Calculated properties

PBE gives a (11-20)-oriented surface of hexagonal close-packed Ti (7.3 Å thin film) a work function of 3.20 eV. When Ti (P63/mmc) is measured, the work function is 4.45 eV (photoelectric).
PBEsol gives a sheet of NbWTe2S2 (remark: doubtful) a work function of 4.90 eV.
PBEsol predicts that a (1 1 0)-oriented surface of CsCl-type SiRu (Pm-3m) (6.2 Å thin film) has a work function of 4.98 eV.
PBE predicts that the (100) surface of BaCuCoAs2 (I-4m2) (8.3 Å film) has a work function of 3.68 eV.
LDA gives a (1 0 0)-oriented surface of CuAu (Pmmn) (8.4 Å thin film) a work function of 5.14 eV.
PBEsol gives a (0 1 0)-oriented surface of PdPtTe4 (P2_1/c) (13.5 Å thin film) a work function of 4.58 eV.
r²SCAN predicts that a slab model of the (111) surface of Ta (~10 Å thick) has a work function of 3.84 eV.
r²SCAN predicts that a (0 0 1)-oriented surface of Ta4GaSe8 (F-43m) (5.2 Å thin film) has a work function of 4.76 eV.
PBEsol gives the (11-20) surface of LuScPCl (R3m) (7.6 Å film) a work function of 3.21 eV.
PBE gives a two-dimensional crystal of VS2 (P-3m1) (3-layer slab) a work function of 5.51 eV.
PBE predicts that a (1 0 0)-oriented surface of IrTiSi2 (Pmn2_1) (7.8 Å thin film) has a work function of 4.68 eV.
HSE06 predicts that As substituting for Se (next to 3 Zn) in a sheet of ZnBi2Se4 (25% As) (remark: doubtful) has a work function of 5.77 eV.
PBE gives a (11-20)-oriented surface of CaGeSi (R3m) (5.9 Å thin film) a work function of 3.57 eV.
PBEsol gives the (010) surface of PtNiSi2 (Pmn21) (10.8 Å film) a work function of 4.94 eV.
r²SCAN gives a (1 0 1)-oriented surface of tetragonal Fe2BaAs2 (I4/mmm) (11.4 Å thin film) (remark: doubtful) a work function of 4.12 eV. Experiment gives Fe2BaAs2 (122-type iron arsenide, I4/mmm) a work function of 1.8 eV ((001) face, photoemission spectroscopy).
PBEsol predicts that the (11-20) surface of alpha-Mg3Bi2 (P-3m1) (9.3 Å film) has a work function of 4.10 eV.
PBE+D3(BJ) predicts that a two-dimensional crystal of TaZr3Se8 (P2/m) (1 ML) has a work function of 5.04 eV.
PBEsol predicts that the (001) surface of B20 RuGe (P213) (7.2 Å film) has a work function of 4.71 eV.
PBEsol predicts that a slab model of the (001) surface of HfGe2 (~9 Å thick) has a work function of 4.28 eV.
PBEsol predicts that a (1 0 1)-oriented surface of tetrataenite (FeNi) (10.1 Å thin film) has a work function of 5.04 eV.
PBE+D2 gives a two-dimensional crystal of Ga2NiS4 (P-3m1) (1 ML) (remark: not the ground state; doubtful) a work function of 4.39 eV.
optB88-vdW predicts that a (0 1 0)-oriented surface of MoW (Cmmm) (9.0 Å thin film) has a work function of 4.54 eV.
PBEsol gives a (11-20)-oriented surface of WHfN2 (P-6m2) (4.4 Å thin film) a work function of 3.70 eV.
PBE gives a (10-10)-oriented surface of Mg2Sr Laves phase (16.7 Å thin film) a work function of 2.81 eV.